Computed values

At the PET-OMat-S (machine-learned potential) level, tetragonal Hf3Ti4N7 (#107) shows a c44 of 118.7 GPa and a ν_VRH of 0.256.
At the PET-OMat-S (machine-learned potential) level, tetragonal Ta4NbC4 (#87) shows a c44 of 142.0 GPa, a ν_VRH of 0.256, a polycrystalline P-wave velocity of 6.166 km s⁻¹, a vt (polycrystal) of 3.533 km s⁻¹ and an elastic Debye temperature θD of 505.8 K.
At the PET-OMat-S (machine-learned potential) level, Ru2Co5Ni3 (P3m1) shows a c44 of 83.78 GPa and a ν_VRH of 0.292.
According to PET-MAD-S 1.6+D3(BJ) (machine-learned potential), chalcopyrite CdGeP2 (#122) has a c44 of 46.95 GPa, a ν_VRH of 0.293, a polycrystalline P-wave velocity of 5.066 km s⁻¹, a vt (polycrystal) of 2.740 km s⁻¹ and an elastic Debye temperature θD of 324.2 K. In the lab, it shows a Debye temperature of 340 K.